Calculated properties

compound, space group, case, theory, remark, result, measured
HfKLaO₆Pb, No. 216, -, GGA-PBE, -, calculated Eg^dir 2.663 eV, -
SnGe, P3m1, -1% biaxial strain in the (0001) plane, r2SCAN meta-GGA, -, strain along the (0001) plane normal 0.360 %, -
HfVW, Imma, -, PET-OMat-S (machine-learned potential), -, cell volume per atom 17.3 A^3/atom, -
InGaAs2, Cm, -, GGA-PBE, -, cell volume per atom 26.6 A^3/atom, -
OSn₆, No. 162, -, DFT-LDA, doubtful: it includes the strain energy of another functional's geometry, formation energy per atom -0.19 eV/atom, -
Mo₂SSe₇W₂, No. 6, under biaxial strain of +1.5% in the (001) plane, r2SCAN+D3(BJ), -, direction-averaged hole mass mh (harmonic mean) 0.783 mₑ; strain energy per atom 6.439 meV atom⁻¹; mean in-plane stress (negative in compression) 3.439 GPa, -
Tl-2201 (TBCCO-2201), No. 139, "under biaxial strain of +3% in the (100) plane, other dimensions fixed", GGA-PBE, -, mean in-plane stress (negative in compression) 4.186 GPa, -
STe₃WZr, No. 156, -, rVV10, -, cell volume per atom 26.3 A^3/atom, -
NbSe₄W, -, two-dimensional structure, r2SCAN meta-GGA, -, average DOS within approximately ±0.2 eV of the Fermi level 0.600 states/eV per atom, -
Cs₂F₄I₂Pd, No. 12, -0.5% [010] uniaxial strain, GGA-PBE, -, unit-cell parameter b 7.340 Å, -
Al₃O₆Y, No. 12, -, GLLB-SC, -, calculated Eg^dir 8.159 eV, -
Ba₂CoO₇Si₂, No. 113, applied [110]–[001] shear of +4.5%, PET-OMat-S (machine-learned potential), -, strain energy per atom 3.963 meV atom⁻¹; shear component of the stress tensor 1.766 GPa, -
C₂Cs₂Pd, No. 164, under an applied pressure of 2 GPa, HSE06@PBE, -, calculated Eg^dir 2.882 eV, -
IrRu, No. 123, -, r2SCAN meta-GGA, without LO-TO splitting, ω_max(Γ) 174 cm-1, -
Li₂NbO₆Os, No. 146, under biaxial strain of -2.4% in the (0001) plane, GGA-PBEsol, -, net spin moment 0.20 μB/atom, -
defect chalcopyrite CdGa2Se4, I-4, "-3% biaxial strain in the (001) plane, other dimensions held", rSCAN, -, direction-averaged hole mass mh (harmonic mean) 0.320 mₑ, -
AgP2VSe6, C2, -, rev-vdW-DF2, -, spin polarization around the Fermi energy 99.93 %; maximum site-projected spin moment 1.888 μ_B, -
W2V2S5Te3, Cm, -1.2% biaxial strain in the (100) plane, r2SCAN+D3(BJ), -, cell volume per atom 19.9 A^3/atom, -
BiGaPbTe₄, No. 119, -, r2SCAN meta-GGA, doubtful, average DOS within approximately ±0.2 eV of the Fermi level 0.277 states/eV per atom, -
NiCoO2, R-3m, -, r2SCAN meta-GGA, -, Fermi velocity averaged over the Fermi surface 4.035 10⁵ m/s, -
AlGaN₂, No. 156, under biaxial strain of -1% in the (0001) plane, GGA-PBE, -, lattice parameter a 3.142 Å; cell length c 20.64 Å; crystallographic density Dx 4.697 g/cm^3; average nearest-neighbor distance ⟨dNN⟩ 1.919 Å; shortest Al–X distance (X in the first shell) 1.905 Å; maximum first-shell Al–neighbour separation r_max 1.911 Å, -
CsRbGe2Br6, Pm, -, GGA-PBEsol, doubtful, direction-averaged hole mass mh (harmonic mean) 2.195 mₑ, -
Nb2Mo2Se5S, Pm, -, GGA-PBE, -, average DOS within approximately ±0.2 eV of the Fermi level 0.429 states/eV per atom, -
c-hafnium dioxide, -, under an applied pressure of 4 GPa, SevenNet-0 (machine-learned potential), -, cell volume per atom 10.7 A^3/atom, HfO2 (Fm-3m) at ambient pressure: volume = 11.15 Å³/atom (diffraction)
NiCuAl, P3m1, +3.6% biaxial strain in the (10-10) plane, GGA-PBE, doubtful: it includes the strain energy of another functional's geometry, strain energy per atom 4.977 meV atom⁻¹, -
willemite-II trisilicon tetranitride, -, "under biaxial strain of +2% in the (001) plane, other dimensions fixed", SCAN, -, calculated electronic band gap 4.50 eV, unstrained Si3N4 (amorphous): band gap = 5.0 eV (298 K)
BeO, F-43m, -, r2SCAN meta-GGA, -, formation energy per atom -3.01 eV/atom, "BeO (P63mc): formation enthalpy = -143.1 kcal/mol, or -3.103 eV/atom (298 K)"
Pb₄Se₅Sn, No. 139, under biaxial strain of +3% in the (001) plane, HSE06 hybrid DFT, -, calculated Eg^dir 0.496 eV, -
PdPt, No. 227, -, GGA-PBEsol, doubtful: it includes the strain energy of another functional's geometry, energy difference ΔE with respect to the R3̄m ordered configuration 1.047 meV atom⁻¹, -
C₂PdRb₂, No. 164, under biaxial strain of +1.5% in the (0001) plane, AM05, -, "lowest zone-centre optic mode frequency (negative when imaginary) 33.70 cm-1; mean electronic dielectric constant ε∞ 5.289; n_avg (long-wavelength limit, mean over directions) 2.300", -
perovskite calcium titanium trioxide, No. 62, +0.5% [001] uniaxial strain, WC, -, strain energy per atom 0.211 meV atom⁻¹; σ_uniaxial (tensile > 0) 1.219 GPa, -
NbO₄Ru, No. 65, under biaxial strain of +1% in the (001) plane, GGA-PBEsol, -, average DOS within approximately ±0.2 eV of the Fermi level 0.686 states/eV per atom; spin polarization around the Fermi energy -40.28 %; maximum site-projected spin moment 0.433 μ_B; strain energy per atom 1.317 meV atom⁻¹; mean in-plane stress (negative in compression) 0.429 GPa, -